Calculated properties

With revPBE+D3(BJ), we obtain for the ordered Ga<sub>0.2</sub>Al<sub>0.8</sub>P (100) surface [I-4m2] (7.8 Å film) an ionization energy of 5.63 eV.
Calculations on the alpha-Ga<sub>2</sub>O<sub>3</sub> (0001) surface [R-3c] (9.0 Å film) with r2SCAN+D3(BJ) yield an ionization energy of 7.06 eV.
With SCAN, we obtain for the (110) surface of GeSiO4 [C2221] (15.0 Å film) an ionization energy of 8.64 eV.
With optB88-vdW, we obtain for the AlIn<sub>2</sub>NSb<sub>2</sub> (11-20) surface [P3m1] (8.3 Å film) an ionization energy of 4.75 eV.
Calculations on the ClKO<sub>3</sub> phase II (11-20) surface [R3m] (8.6 Å film) with HSE06@PBE yield an ionization energy of 7.52 eV.
With DFT-PBEsol, we obtain for the 3C-CSi (110) surface [F-43m] (10.8 Å film, hydrogen-capped) an ionization energy of 5.07 eV.
With PBE0@PBE, we obtain for the ordered Cd<sub>0.5</sub>Zn<sub>0.5</sub>Te (11-20) surface [P3m1] (8.8 Å film) an ionization energy of 6.24 eV.
With DFT-PBEsol, we obtain for the BaO<sub>6</sub>PbSn<sub>2</sub> (100) surface [I-42m] (5.8 Å film) an ionization energy of 4.98 eV.
With DFT-PBE, we obtain for the chalcopyrite-type P<sub>2</sub>SiZn (110) surface (17.2 Å film) an ionization energy of 5.53 eV.
Calculations on the (010) surface of SnO2 [Pbca] (9.7 Å film) with DFT-PBEsol yield an ionization energy of 8.16 eV. Measurements on SnO2 (rutile, P42/mnm) find an ionisation energy of 8.5 eV.
Calculations on a (10-10) film of Sr2MgH6 (about 9 Å thick (on the ordered crystal's own axes)) with HSE06@PBE yield an ionization energy of 3.47 eV.
With HSE06@PBE, we obtain for the matlockite ClFPb (100) surface [P4/nmm] (6.0 Å film) an ionization energy of 6.78 eV.
Calculations on the ordered AlP<sub>0.5</sub>As<sub>0.5</sub> (11-20) surface [R3m] (7.9 Å film) with RPBE yield an ionization energy of 5.49 eV.
Calculations on the (100) surface of LiSiNO [Pca21] (7.9 Å film) with DFT-PBEsol yield an ionization energy of 6.04 eV.
Calculations on the AlAsPTl (010) surface [Pm] (14.6 Å film) with DFT-PBE yield an ionization energy of 5.08 eV.
With PBE0@PBE, we obtain for a two-dimensional (2D) nanosheet of ordered InSe<sub>0.5</sub>S<sub>0.5</sub> [R3m] (4 layers) (remark: doubtful) an ionization energy of 5.98 eV.
Calculations on the Pb<sub>3</sub>SSe<sub>2</sub> (11-20) surface [P-3m1] (8.7 Å film) with DFT (r2SCAN) yield an ionization energy of 4.93 eV.
Calculations on the (001) surface of karrooite (MgTi2O5) [Cmcm] (5.0 Å film) with DFT-PBEsol yield an ionization energy of 6.00 eV.
Calculations on the (010) surface of GaAl2PAs2 [Imm2] (6.0 Å film) with PBE+SOC yield an ionization energy of 5.35 eV.
Calculations on a two-dimensional (2D) nanosheet of 2H-GaS (2 layers) with PBE0@PBE yield an ionization energy of 6.78 eV. As measured, GaS (P63/mmc) has an ionisation energy of 6.5 eV.
Calculations on a two-dimensional (2D) nanosheet of HfS<sub>5</sub>SeSn<sub>2</sub> [Cm] (2 layers) with rev-vdW-DF2 (remark: doubtful) yield an ionization energy of 6.35 eV.
With DFT-PBE, we obtain for the (11-20) surface of In2NP [P3m1] (3.9 Å film) an ionization energy of 5.33 eV.
Calculations on the (100) surface of Bi2O2S [I4/mmm] (7.6 Å film) with HSE03 yield an ionization energy of 5.33 eV.
Calculations on a sheet of GeSb2SeTe3 with DFT-PBEsol (remark: doubtful) yield an ionization energy of 5.83 eV.